Computed values

[AM05] trigonal TiSiC2 (#156): electron band mass = 0.89 m0
[r2SCAN] hexagonal gallium antimonide (#194) (remark: doubtful: it includes the strain energy of another functional's geometry): energy relative to wurtzite = 321.8 meV atom⁻¹
[MACE-MPA-0 (machine-learned potential)] TaTiSi2 (R-3m) (remark: without LO-TO splitting): ω_max(Γ) = 358 cm^-1
[r2SCAN] nordenskiöldine (CaB2SnO6): atomic volume = 11.1 Å³/atom [experimental value: volume 10.96 Å³/atom (diffraction)]
[PBE] orthorhombic FePtNi2 (#51), +2.4% [100] uniaxial strain: total magnetic moment per atom = 1.18 μB/atom
[MACE-MPA-0 (machine-learned potential)] hexagonal tin dioxide (#180): atomic volume = 23.0 Å³/atom [experimental value: SnO2 (P42/mnm): volume 11.91 Å³/atom (diffraction)]
[PBEsol] antifluorite Li2Te (Fm-3m), at 6 GPa: atomic volume = 19.0 Å³/atom [experimental value: Li2Te (Fm-3m) at ambient pressure: volume 22.93 Å³/atom (diffraction)]
[r2SCAN+D3(BJ)] trigonal NbMoS3Se (#156): DOS near EF (about ±0.2 eV) = 0.437 states/eV per atom
[PBEsol] tetragonal NaLaTa2O6 (#123), under biaxial strain of -2% in the (110) plane: lattice parameter along the a axis = 4.005 Å, unit cell dimension c = 7.810 Å, mass per unit volume = 8.221 g/cm³, average nearest-neighbor distance = 2.130 Å, min. Na–1NN distance = 2.775 Å, d_max from Na to its first coordination shell = 2.888 Å
[SevenNet-0+D3(BJ) (machine-learned potential)] tetragonal HfWO5 (#107): atomic volume = 19.6 Å³/atom
[PET-OMat-S+D3(BJ) (machine-learned potential)] tetragonal zirconia (#137), under 5 GPa pressure: lowest optical phonon frequency at Γ (imaginary shown as negative) = 137.3 cm^-1
[HSE06] PbSnO2, sheet, +1.5% uniaxial strain along a shortest lattice vector: calculated minimum direct band gap = 3.433 eV
[PBE] AgCrSe2 (R3m), +3% biaxial strain in the (11-20) plane: atomic volume = 22.1 Å³/atom [experimental value: unstrained AgCrSe2 (R3m): volume 20.74 Å³/atom (300 K, diffraction)]
[PBE] rhombohedral ordered Cd0.5Zn0.5Te (#160), under biaxial strain of -3.6% in the (0001) plane (remark: without LO-TO splitting): ω_max(Γ) = 171 cm^-1
[PBE] monoclinic TiSi3O8 (#12), fixed GeSi3O8 cell: hole effective mass (harmonic mean over directions) = 1.492 m0
[MACE-MPA-0 (machine-learned potential)] orthorhombic ordered Hf0.4Zr0.2Ti0.4N (#44), biaxially strained by +1.6% in the (100) plane, cell otherwise fixed: strain-induced change in total energy = 10.28 meV atom⁻¹, average in-plane stress (tensile positive) = 8.950 GPa
[PBE] cubic VCo2Sn (#225): mass per unit volume = 8.762 g/cm³, average nearest-neighbor distance = 2.606 Å, lattice parameter along the a axis = 6.018 Å, mean Sn-site bond distance (CN = 8) = 2.606 Å [experimental value: a = 5.98 Å]
[PBEsol] Sr2SbH (P4/mmm), on the lattice of Sr2SbF (remark: without LO-TO splitting): ω_max(Γ) = 732 cm^-1
[PBE] half-Heusler TiPtGe, +1.6% [001] uniaxial strain (remark: without LO-TO splitting): ω_max(Γ) = 236 cm^-1
[PET-OMat-S (machine-learned potential)] tetragonal Cu2Co3Ni3 (#115) (remark: without LO-TO splitting): ω_max(Γ) = 270 cm^-1
[GW (G₀W₀@PBE)] cubic perovskite barium titanate, under biaxial strain of -1.5% in the (110) plane: calculated band gap = 3.00 eV [experimental value: unstrained BaTiO3 (Pm-3m): band gap 3.41 eV (thermal gap from high-temperature equilibrium conductivity (above 600 C), conductivity minimum vs PO2)]
[LDA (VWN)] bcc nickel: total magnetic moment per atom = 0.52 μB/atom [experimental value: Ni (bcc, Im-3m): saturation moment per atom 0.52 μB (film, grown on GaAs(100), thickness up to 3.5 nm)]
[r2SCAN] TiZrVSi6 (P2): atomic volume = 14.4 Å³/atom
[PBE] trigonal CoCuAl (#156): atomic volume = 12.4 Å³/atom